DFT results

crystal  symmetry  system  method  remark  result  experimental value
rhombohedral BaPdNiGa  R3m, rhombohedral  (11$\bar{2}$0) face, t$_{film}$ = 6.4 Å  HSE06  -  work function 2.96 eV  -
Sr2NiCu  P63/mmc  (10-10) surface, 3.6 Å film  HSEsol  doubtful: it includes the strain energy of another functional's geometry  surface energy 0.81 J/m^2  -
Cu2Te2O5Cl2  P-4  -  r²SCAN  not the ground state  maximum local spin moment 0.659 Bohr magnetons  ordered moment 0.88 μB (single crystal, for Cu, 2 K, single-crystal neutron diffraction with polarimetry)
monoclinic ordered In$_{0.6}$Al$_{0.4}$P$_{0.8}$As$_{0.2}$  C2, monoclinic  (100) face, t$_{film}$ = 18.2 Å  HSE06  -  calculated VBM–CBM gap 1.13 eV  -
cubic MnAuCuAl  F$\bar{4}$3m, cubic  (110) face, t$_{film}$ = 8.6 Å  PBEsol  -  work function 4.61 eV  -
tetragonal Sr$_2$MnAsO$_6$  I4/m, tetragonal  -  N12  doubtful: the moment doesn't fit the electron count, so bands are partly filled on this k-mesh  maximum local spin moment 3.359 Bohr magnetons  -
orthorhombic MgSe$_2$  Pnnm, orthorhombic  neutral Mg vacancy (VMg), Se-rich case, periodic cell with 24 atoms  PBEsol+D3(BJ)  doubtful: it includes the strain energy of another functional's geometry  formation energy 2.00 eV  -
LiSrP  P-6m2  (11-20) surface, 10.6 Å film  SevenNet-0 (machine-learned potential)  -  surface energy 0.79 J/m^2  -
rhombohedral Pb$_2$CdSnSe$_4$  R$\bar{3}$m, rhombohedral  -  r²SCAN  -  cell parameter a 4.253 Å; c 41.69 Å  -
Si2N2O  Cmc21  Co substituting for Si, 1 in 16  PBEsol  -  calculated widest DOS gap near the Fermi level E$_F$ 2.904 eV; calculated electronic gap between occupied and empty levels 0.258 eV  -
tetragonal Sr$_3$Al$_2$O$_6$  I4/mmm, tetragonal  (101) face, t$_{film}$ = 11.0 Å  PBEsol+D3(BJ)  -  ionization potential (IP) 4.48 eV  -
Y8CoIn3  P63mc  neutral Y vacancy (site 4 of 4), 24-atom cell  PBEsol  -  calculated electronic gap between occupied and empty levels 0.000 eV  -
Pb2Cd2S3Te  P1  neutral F interstitial, 32-atom cell  vdW-DF-cx  -  calculated widest DOS gap near the Fermi level E$_F$ 0.736 eV; calculated electronic gap between occupied and empty levels 0.000 eV  -
rhombohedral CuBiIn$_4$Se$_8$  R3m, rhombohedral  neutral In vacancy (VIn) (4-fold site), 28 atoms per supercell  r²SCAN+D3(BJ)-ATM  doubtful: the moment doesn't fit the electron count, so bands are partly filled on this k-mesh  total spin moment m$_s$ of the cell 0.782 Bohr magnetons; maximum local spin moment 0.137 Bohr magnetons  -
tetragonal Ti$_4$Ru$_5$Ga  P4/mmm, tetragonal  Si substitutional on Ga (SiGa), 1/4 substitution  r²SCAN  -  cell parameter a 3.061 Å; c 15.13 Å; average distance from the dopant site to its 14 nearest neighbors 2.772 Å; relative variation of the volume per atom -0.419 %  -
Cd3HgTe4  Pmm2  neutral Cd-on-Hg antisite, 32-atom cell  HSE06  -  mean outward relaxation of the nearest neighbours around the defect -0.002 Å; maximum displacement of a host atom from its unrelaxed position 0.003 Å  -
tetragonal Ti$_2$WCu  P4/mmm, tetragonal  (110) face, t$_{film}$ = 4.5 Å  r²SCAN+SOC  -  work function 4.21 eV  -
wurtzite MgS  P6$_3$mc, hexagonal  (11$\bar{2}$0) face, t$_{film}$ = 6.0 Å  HSEsol  -  EA 2.65 eV  -
Cd2Zn2Se3Te  R3m  (11-20) surface, 6.3 Å film  HSE06  -  avg. NN distance r$_{NN}$ 2.517 Å; film thickness measured between the outermost atomic centers 4.673 Å; shortest interatomic distance d$_{min}$ 2.392 Å  -
Hf3W2Ti3Si8  Pm  Ga substituting for Si (site 8 of 8), 1 in 16  r²SCAN  -  ΔE$_{sub}$ 0.04 eV  -
CrIr  P4/mmm  -  TASK  -  average Fermi velocity 4.808 10⁵ m/s  -
rhombohedral AcCd$_2$BiO$_6$  R3, rhombohedral  -  RS-DDH  -  calculated electronic gap between occupied and empty levels 2.584 eV  -
orthorhombic ZnGeO$_3$  Pnma, orthorhombic  Cu substitutional on Zn (CuZn), 1/8 substitution  HSE06  doubtful: it includes the strain energy of another functional's geometry  ΔE$_{sub}$ 2.01 eV  -
beta-PtO$_2$  -  (001) face, t$_{film}$ = 7.9 Å  r²SCAN  -  surface energy 2.69 J/m^2  -
triclinic In$_7$P$_5$As$_2$  P1, triclinic  neutral P vacancy (VP) (site 1 of 5), 28 atoms per supercell  r²SCAN  -  mean outward relaxation of the nearest neighbours around the defect -0.256 Å; maximum displacement of a host atom from its unrelaxed position 0.435 Å  -
triclinic Mg$_2$Cd$_4$SSe$_5$  P1, triclinic  -  PBEsol  -  ΔH$_f$ -0.79 eV/atom  -
orthorhombic Ta$_6$NbN$_7$  Amm2, orthorhombic  -  HSE06  -  DOS near E$_F$ (about ±0.4 eV) 0.027 states/eV per atom  -
TiNbCo6  Fm-3m  Hf substituting for Ti, 1 in 4  rev-vdW-DF2  doubtful: it includes the strain energy of another functional's geometry  ΔE$_{sub}$ 0.10 eV  -
tetragonal SrCd$_2$Ge$_2$  I4/mmm, tetragonal  Ga substitutional on Ge (GaGe), 1/10 substitution  PBEsol  -  DOS near E$_F$ (about ±0.4 eV) 0.341 states/eV per atom  -
trigonal Sc$_2$AuGa$_3$  P3m1, trigonal  -  LDA  -  DOS near E$_F$ (about ±0.2 eV) 0.260 states/eV per atom  -
monoclinic TiMoTaC$_3$  C2/m, monoclinic  (010) face, t$_{film}$ = 9.3 Å  r²SCAN  -  DOS near E$_F$ (about ±0.2 eV) 0.459 states/eV per atom  -
Cs2CeCl6  Fm-3m  (111) surface, 12.2 Å film  PBEsol  -  surface energy 0.05 J/m^2  -